monoclinic S4SnTi (P2/m, #10), ultrathin sheet, number of layers: 2
functional: vdW-DF-cx
remark: doubtful
DOS near EF (about ±0.2 eV): 0.138 states/eV per atom

monoclinic O2Si (Cc, #9)
functional: DFT (LDA)
ΔEf: -3.14 eV/atom
lab value: formation enthalpy -907.4 kJ/mol (298.15 K, assessed thermochemical data)

rhombohedral GaInO4Zn (R3m, #160)
functional: PET-OMat-S (machine-learned potential)
average volume per atom: 12.2 A^3/atom

In2AlAs2Sb (P3m1)
functional: MS2
theoretical E_LUMO − E_HOMO: 0.000 eV

Pb3SSe2 (Immm), (010) surface, 6.0 Å film
functional: DFT-PBEsol
surface formation energy: 0.18 J/m²

GeSi4C (P3m1), neutral C vacancy, 24-atom cell, from the pure elements
functional: DFT-PBE
energy of formation: -1.35 eV

monoclinic ordered BiSbSe0.5Te2.5(0 1 0) surface (Cm, #8), 8.6 Å thick
functional: DFT (r2SCAN)
E_vac − E_CBM: 4.13 eV

tetragonal Al2As3In (I-4m2, #119)
functional: DFT (LDA)
ΔEf: -0.37 eV/atom

tetragonal ordered CdSe0.5S0.5 (P-4m2, #115)
functional: PET-OMat-S (machine-learned potential)
maximum zone-centre phonon frequency ω_max of the modelled cell: 252.6 cm^-1
alloy formation enthalpy from the F-43m parent compounds CdS and CdSe: 5.672 meV atom⁻¹

Sc2AlN3 (P-3m1), Si substituting for Al, 1 in 4
functional: DFT-PBE
theoretical largest eigenvalue gap in the neighborhood of the Fermi level: 0.262 eV
theoretical E_LUMO − E_HOMO: 0.000 eV

monoclinic C2HfN3Ti4 (Cm, #8), neutral Ti vacancy (site 1 of 4), 30-atom simulation cell, with respect to the elemental phases
functional: PET-OMat-S (machine-learned potential)
energy of formation: 4.57 eV

monoclinic BaPS3 (P2_1/c, #14), Ge replacing P, 25% Ge doping
functional: DFT (LDA)
remark: doubtful
net spin magnetisation per cell: 0.001 Bohr magnetons
largest atomic spin magnetic moment: 0.000 Bohr magnetons